Hf<sub>2</sub>TiS<sub>6</sub> (No. 2) | LDA | theoretical bandgap energy 0.35 eV
MgZn<sub>3</sub>O<sub>4</sub>(010) surface (No. 38), 7.9 Å film | PET-OMat-S (machine-learned potential) | surface energy γ 2.45 J m-2
hexagonal-diamond germanium(11-20) surface, 6.0 Å film, hydrogen-capped | PW91 | valence band maximum below the vacuum level 4.99 eV
Li2CuVS4 (P-42m), Ti substituting for V, 1 in 4 | PBEsol | lattice constant a 5.897 angstrom | c-axis lattice parameter 5.337 angstrom | average distance from the dopant site to its 4 nearest neighbors 2.249 angstrom | relative variation of the volume per atom 0.969 %
TiGeSi (No. 43) | PBEsol | average DOS within approximately ±0.4 eV of the Fermi level 0.363 states/eV per atom
C49 hafnium disilicide(110) surface, 7.1 Å film | PBE | surface energy γ 1.88 J m-2
1T-hafnium diselenide, 2D form, 3 layers | LDA | theoretical lowest direct bandgap 1.228 eV; vs lab value: bulk HfSe2 (1T, P-3m1): smallest direct gap 2.02 eV (reflectivity)
PbSrNb2O6 (I-42m), (100) surface, 11.5 Å film | SevenNet-0 (machine-learned potential) | surface energy γ 0.67 J m-2
L12 Fe<sub>3</sub>Ni(111) surface (No. 221), 4.0 Å film | vdW-DF (remark: doubtful: it includes the strain energy of another functional's geometry) | surface energy γ 1.99 J m-2
W<sub>2</sub>Mo(001) surface (No. 139), 9.4 Å film | MACE-MPA-0 (machine-learned potential) | surface energy γ 3.99 J m-2
Zn<sub>3</sub>STe<sub>2</sub> (No. 156), Bi<sub>Te</sub> (site 2 of 2), 12.5% Bi | PBEsol | lattice constant a 4.107 angstrom | c-axis lattice parameter 10.22 angstrom | average distance from the dopant site to its 4 nearest neighbors 2.626 angstrom | relative variation of the volume per atom 0.327 %
sodalite-type magnesium oxide(001) surface, 9.4 Å film | PBE | surface energy γ 2.18 J m-2; vs lab value: MgO (Fm-3m): surface energy 1.2 J/m² ((001) face, extrapolated to 0 K, cleavage or contact angle)